First-principles data

Crystal & Space group & Case & Theory & Remark & Result & measured \\
\hline
BaSrHfZrO6 & F-43m & +1% biaxial strain in the (001) plane & DFT (PBE) & - & strain energy per atom 2.870 meV per atom; average in-plane stress (tensile positive) 3.341 GPa & - \\
tetragonal Li2Fe2PAs & P4mm, tetragonal & - & MACE-MPA-0 (machine-learned potential) & - & stiffness matrix element C44 32.55 GPa & - \\
monoclinic Ba2LaNbS6 & C2/m, monoclinic & - & DFT (PBE) & - & volume per atom 27.4 Å³/atom & - \\
tetragonal RuCo2NiSi8 & P4/mmm, tetragonal & - & SevenNet-l3i5 (machine-learned potential) & without LO-TO splitting & highest-frequency Γ mode without LO–TO splitting 401 cm-1 & - \\
tetragonal CdCu2O3 & I-4m2, tetragonal & - & DFT (PBE) & - & volume per atom 12.8 Å³/atom & - \\
tetragonal Ga7AlSb8 & P-4m2, tetragonal & - & PET-OMat-S (machine-learned potential) & without LO-TO splitting & highest-frequency Γ mode without LO–TO splitting 324 cm-1 & - \\
chalcopyrite AgGaS2 & I-42d & - & r2SCAN meta-GGA & - & volume per atom 21.5 Å³/atom & volume 21.15 Å³/atom (diffraction) \\
rhombohedral Li4Au2AgAl & R-3m, rhombohedral & - & DFT (PBEsol) & - & unit cell dimension a 4.324 angstrom; cell parameter along the c axis 21.21 angstrom; ρ 8.072 g cm⁻³; mean nearest-neighbour distance 2.602 angstrom & - \\
WSi3O8 & C2 & +2% uniaxial strain along [001] & HSE06@PBE & - & computed minimum direct band gap 2.795 eV & - \\
monoclinic SnGeSiS6 & Cc, monoclinic & at 1 gigapascals & DFT (PBE) & doubtful & harmonic average of the effective mass of holes over crystal directions 1.295 mₑ & - \\
trigonal HgZnSe2 & P3m1, trigonal & (0001) in-plane biaxial strain of +1.6% & r2SCAN meta-GGA & doubtful: the gap is so narrow that the bands may be crossed or inverted & computed band gap Eg 0.02 eV & - \\
monoclinic GST & Cm, monoclinic & -1.2% axial strain in the [001] direction & DFT (PBEsol) & - & volume per atom 29.7 Å³/atom & - \\
WCu & P4/nmm & - & EAM (force field) & doubtful: it relaxed to a cell whose proportions differ from the given one's by over 8% & volume per atom 14.5 Å³/atom & - \\
orthorhombic TiTaGeSi3 & C222, orthorhombic & biaxially strained by -4.5% in the (010) plane, cell otherwise fixed & PET-OMat-S (machine-learned potential) & - & strain energy per atom 94.24 meV per atom; average in-plane stress (tensile positive) -25.26 GPa & - \\
orthorhombic Ga2PAs & Pmn2_1, orthorhombic & (001) in-plane biaxial strain of -1% & PET-OMat-S (machine-learned potential) & - & volume per atom 22.0 Å³/atom & - \\
cubic Ni4TiGeO8 & F-43m, cubic & (111) in-plane biaxial strain of +2.25% & PET-OMat-S (machine-learned potential) & - & strain energy per atom 9.406 meV per atom; average in-plane stress (tensile positive) 6.352 GPa & - \\
trigonal GaAlN2 & P3m1, trigonal & - & DFT (PBE) & doubtful: it includes the strain energy of another functional's geometry & energy relative to the Pmn21 phase 3.52 meV per atom & - \\
tetragonal Pb5S2Se2Te & I4mm, tetragonal & - & SCAN & - & computed minimum direct band gap 0.463 eV & - \\
tetragonal HfZrSe4 & P-4m2, tetragonal & - & PET-OMAD-S (machine-learned potential) & - & volume per atom 23.2 Å³/atom & - \\
PbSnS2 & - & two-dimensional (2D) nanosheet, under an in-plane biaxial strain of +1.5% & DFT (PBE) & - & harmonic average of the effective mass of holes over crystal directions 0.537 mₑ; strain energy per atom 2.822 meV per atom; mean normal membrane stress (tension positive) 0.685 N/m & - \\
Ge2SSe & P21/m & +2.4% biaxial strain in the (001) plane & rev-vdW-DF2 & - & harmonic average of the effective mass of holes over crystal directions 0.604 mₑ; strain energy per atom 6.724 meV per atom; average in-plane stress (tensile positive) 1.986 GPa & - \\
trigonal InBSb2 & P3m1, trigonal & at 4.5 gigapascals & DFT (PBEsol) & - & average DOS within approximately ±0.2 eV of the Fermi level 0.314 states/eV per atom; mean magnitude of the group velocity on the Fermi surface 5.804 10⁵ m/s & - \\
monoclinic NbW2SnSi5 & Cm, monoclinic & - & PET-OMat-S (machine-learned potential) & - & minimum optical phonon frequency ω_min at the Γ point (imaginary modes negative) 113.1 cm-1 & - \\
monoclinic Hf2PtNiSi4 & Pm, monoclinic & - & SCAN & doubtful: it includes the strain energy of another functional's geometry & formation energy from the elements -0.57 eV/atom & - \\
tetragonal Sr2Cu3O4Br2 & I4/mmm, tetragonal & -1% axial strain in the [001] direction & SevenNet-l3i5 (machine-learned potential) & - & volume per atom 18.9 Å³/atom & unstrained Sr2Cu3O4Br2 (I4/mmm): volume 18.22 Å³/atom (diffraction) \\
trigonal WSTe & P-3m1, trigonal & - & DFT-LDA & doubtful: it includes the strain energy of another functional's geometry & formation energy from the elements -0.46 eV/atom & - \\
trigonal Sn2Ge3Pb3 & P3m1, trigonal & - & DFT (PBE) & - & Hill-averaged shear modulus GH 15.13 GPa; Young's modulus E in the Hill approximation 39.61 GPa; stiffness matrix element C11 53.84 GPa; stiffness matrix element C12 26.50 GPa; stiffness matrix element C13 21.35 GPa; stiffness matrix element C33 65.76 GPa & - \\
cubic CaIn & Pm-3m, cubic & +2% [111] uniaxial strain, lateral dimensions fixed & r2SCAN meta-GGA & - & mean nearest-neighbour distance 3.339 angstrom; minimum distance from In to its nearest neighbors 3.339 angstrom; longest In–neighbour distance in the first coordination sphere 3.398 angstrom & - \\
hexagonal TaNbC2 & P-6m2, hexagonal & - & vdW-DF2 & - & average DOS within approximately ±0.2 eV of the Fermi level 0.835 states/eV per atom & - \\
Ta4MoC5 & R-3m & -0.75% biaxial strain in the (10-10) plane & BLYP & - & average DOS within approximately ±0.2 eV of the Fermi level 0.364 states/eV per atom & - \\
orthorhombic V4CN3 & Pmmm, orthorhombic & - & DFT (PBEsol) & - & volume per atom 8.5 Å³/atom & - \\
trigonal Pb4SSe2Te & P3m1, trigonal & - & DFT (PBEsol) & - & formation energy from the elements -0.34 eV/atom & - \\